Pb$_4$BiSbBr$_2$ (#10) / SevenNet-l3i5 (machine-learned potential) / volume: 35.3 Å³ per atom
CTe2 (P-3m1) / r2SCAN+rVV10 / volume: 21.1 Å³ per atom
AgBiTe$_2$ (#123) / MS2 / volume: 28.6 Å³ per atom [experiment: AgBiTe2 (P-3m1): volume 29.89 Å³/atom (diffraction)]
C$_{26}$H$_{17}$F$_2$NO$_4$ (#2), at 2 GPa / rVV10 / volume: 8.8 Å³ per atom [experiment: C26H17F2NO4 (P-1) at ambient pressure: volume 10.11 Å³/atom (173 K, diffraction)]
Na2ScFeO4 (P2/m) / MACE-MPA-0 (machine-learned potential) / volume: 11.5 Å³ per atom
Ta$_3$Au (#65), at 8 GPa / r2SCAN / volume: 17.1 Å³ per atom [experiment: Ta3Au (Pm-3n) at ambient pressure: volume 17.78 Å³/atom (diffraction)]
MgTaCo$_4$Ga$_2$ (#123), ε_[110] = +2.25%, uniaxial / PBEsol / volume: 12.3 Å³ per atom
Y2RuCo3 (R-3m) / MS2 (remark: doubtful) / volume: 16.0 Å³ per atom